cadmium metastannate (CdSnO3) (No. 148), R-3-type order, 62% pairs of dissimilar atoms
functional: DFT-HSE06
calculated band gap: 0.97 eV
measured: CdSnO3 (perovskite): band gap 3.0 eV

Zr3TiSe8 (No. 65), +3% strain applied along the [010] axis
functional: DFT-HSE06
lattice constant a: 9.010 Å
lattice constant b: 9.302 Å
lattice constant c: 7.453 Å
density: 5.069 g/cm³
mean distance to the nearest neighbour: 2.570 Å
shortest distance from Ti to its first shell of neighbours: 2.484 Å

BaP (No. 187)
functional: PET-MAD-S 1.6 (machine-learned potential)
volume: 33.1 Å³/atom

SrTi3O7 (No. 11), +2% strain applied along the [100] axis
functional: MACE-MPA-0 (machine-learned potential)
volume: 12.8 Å³/atom

SrLa2TiO6 (No. 148), with the lattice vectors of SrLa2SnO6
functional: DFT-r2SCAN
elastic Debye temperature: 394.4 K

BeZn4Se5 (No. 82)
functional: DFT-r2SCAN
calculated band gap: 2.35 eV

Ba3C (No. 67)
functional: rev-vdW-DF2
formation energy: 0.50 eV/atom

Ta2Ti2WRu3 (No. 99)
functional: DFT-HSE06
calculated band gap: 0.00 eV

K2Sc2O2TeS (No. 25)
functional: DFT-r2SCAN
formation energy: -2.08 eV/atom

Pd3AgCu2Au2 (No. 160)
functional: DFT-PBEsol
volume: 14.7 Å³/atom

C3H5N3O8 (No. 36), ε_biax = -0.5% in the (001) plane
functional: HSE06+D3(BJ)
calculated smallest direct gap: 5.626 eV

CrB2 (R-3m), +2.4% biaxial strain in the (10-10) plane
functional: OFR2
volume: 8.1 Å³/atom
measured: unstrained CrB2 (P6/mmm): volume 7.82 Å³/atom (diffraction)

anorpiment (arsenic(III) sulfide), pressurized to 1 GPa
functional: HSEsol
onset of strong absorption (10 per μm): 3.169 eV
reflectance at 589 nm: 23.46 %
refractive index at 589 nm: 2.878
extinction coefficient at 589 nm: 0.000
refractive index at 193 nm: 2.317
extinction coefficient at 193 nm: 2.044
measured: As2S3 (amorphous) at ambient pressure: refractive index 2.4 (infrared)

W2MoSe6 (No. 187), (0001) plane strained biaxially by +1.5%, remaining dimensions unchanged
functional: evGW0@r2SCAN
calculated band gap: 1.47 eV

Na3Ba3As2Bi (No. 189), pressurized to 3 GPa
functional: DFT (LDA)
calculated band gap: 0.70 eV

ZrRu3N4 (No. 65), pressurized to 3 GPa
functional: optB86b-vdW
density of states within about 0.2 eV of the Fermi level: 0.953 states/eV per atom